DFT results

ZnSe (P6422) / HSE06 / computed band gap: 1.6 eV [experimental value: ZnSe (F-43m): band gap = 2.58 eV (298 K)]
Ta$_{6}$Cu$_{3}$Ag (Amm2, No. 38) / PET-OMAD-S (machine-learned potential) / bulk modulus: 176 GPa
Bi$_{2}$Br$_{4}$ICl (Cm, No. 8) / r2SCAN+D3(BJ) / lowest optical phonon at the zone centre (negative if imaginary): 36.27 cm⁻¹
Ba4PN (P2/m) / BEEF-vdW / volume: 43 Å³ per atom
RbSi (P3m1, No. 156) / vdW-DF-cx / density of states within about 0.2 eV of the Fermi level: 0.343 states/eV per atom / mean Fermi velocity: 3.744 10⁵ m/s
Zn$_{4}$InGaO$_{7}$ (P6$_{3}$/mmc, No. 194), -1.2% biaxial strain parallel to (11-20) / SevenNet-0 (machine-learned potential) / volume: 12 Å³ per atom
Hf$_{3}$S$_{4}$Te$_{2}$ (P3m1, No. 156) / r2SCAN+D3(BJ) / lowest optical phonon at the zone centre (negative if imaginary): 17.11 cm⁻¹
Ir$_{3}$Cu (P4/mmm, No. 123) / SevenNet-0 (machine-learned potential) / energy of formation: 0.1 eV per atom
Hf6CNO (P312), -4.5% uniaxial strain along [1-100] / r2SCAN / density of states within about 0.2 eV of the Fermi level: 0.620 states/eV per atom / energy relative to the unstrained cell: 28.28 meV/atom / uniaxial stress, positive in tension: -12.68 GPa
RuZnGa$_{2}$ (P4/mmm, No. 123) / PBEsol / resistivity times mean free path, ρλ (along c): 9.474 10⁻¹⁶ Ω m²
RhNi$_{2}$Zn$_{3}$ (P4/mmm, No. 123) / r2SCAN+rVV10 / energy of formation: -0.3 eV per atom
SrCa$_{5}$O$_{6}$ (C2/m, No. 12), -1.5% biaxial strain parallel to (001) / r2SCAN / energy relative to the unstrained cell: 4.885 meV/atom / mean in-plane stress, positive in tension: -3.709 GPa
ordered Ta$_{0.5}$Nb$_{0.5}$Co$_{3}$ (Fm-3m, No. 225) / PET-OMat-S (machine-learned potential) / longitudinal speed of sound in a polycrystal: 5.797 km/s / transverse speed of sound in a polycrystal: 3.245 km/s / elastic Debye temperature: 469.0 K
Rb$_{2}$ZnSe$_{2}$ (Ibam, No. 72) / PBEsol / elastic Debye temperature: 161.4 K
VReSb4 (Cm) / PET-OMAD-S (machine-learned potential) / volume: 20 Å³ per atom
Tl$_{2}$SnSTe$_{2}$ (P3m1, No. 156) / r2SCAN (remark: without LO-TO splitting) / top optical phonon: 163 cm⁻¹
CsRhTe$_{2}$ (R-3m, No. 166) / PBEsol / bulk modulus: 46 GPa
Be$_{2}$Hg$_{4}$Se$_{5}$Te (P3m1, No. 156) / HSE06 / computed band gap: 0.0 eV
Be$_{3}$Mn$_{3}$Se$_{4}$Te$_{2}$ (P3m1, No. 156) / PBEsol (remark: not the ground state) / energy of formation: -0.3 eV per atom
L11 PtCu (R-3m), at 3 GPa / PBEsol (remark: without LO-TO splitting) / top optical phonon: 253 cm⁻¹
Mg$_{3}$InGaO$_{6}$ (R3m, No. 160) / DD-r2SCANH / computed smallest direct gap: 5.398 eV
BaIn2 (Imma) / r2SCAN / lowest optical phonon at the zone centre (negative if imaginary): 61.51 cm⁻¹
cubic perovskite SrFeO$_{3}$ (Pm-3m, No. 221), [001] axis strained by +4.5%, remaining dimensions unchanged / HISS (remark: without LO-TO splitting) / top optical phonon: 530 cm⁻¹ [experimental value: unstrained SrFeO3 (cubic perovskite, Pm-3m): highest zone-centre phonon = 559 cm⁻¹ (300 K, far-infrared ellipsometry)]
In2Al3As5 (I-4m2) / r2SCAN / lowest optical phonon at the zone centre (negative if imaginary): 48.47 cm⁻¹ / mean electronic relative permittivity: 9.568 / long-wavelength refractive index (mean over directions): 3.093
MgHgZn$_{2}$S$_{4}$ (P3m1, No. 156) / PET-OMat-S (machine-learned potential) (remark: without LO-TO splitting) / top optical phonon: 367 cm⁻¹
TaMoRu3Ag3 (P-6m2), on the lattice of TaMoRu3Pt3 / rev-vdW-DF2 / density of states within about 0.2 eV of the Fermi level: 0.811 states/eV per atom
CdPbSnSe$_{2}$Te (Imm2, No. 44) / PET-OMat-S (machine-learned potential) (remark: doubtful: the cell and its end members may not have kept one structure) / energy of mixing from Pb2SnSe2Te and Cd2SnSe2Te in the Immm structure: 4.198 meV/atom
Sr$_{2}$SbSnBi (P2$_{1}$/m, No. 11) / PBEsol / lowest optical phonon at the zone centre (negative if imaginary): 27.71 cm⁻¹
Pt$_{2}$Pd$_{2}$Te$_{6}$SeS (Cm, No. 8) / HSE06+D3(BJ) / energy of formation: -0.4 eV per atom
Ag$_{2}$InGaO$_{4}$ (Pnnm, No. 58) / B1WC / computed smallest direct gap: 1.709 eV
CdHgSeTe (Pm), -0.8% uniaxial strain along [001] / PBEsol (remark: without LO-TO splitting) / top optical phonon: 174 cm⁻¹
Pt$_{2}$S$_{2}$SeTe (Pm, No. 6) / rVV10 (remark: without LO-TO splitting) / top optical phonon: 277 cm⁻¹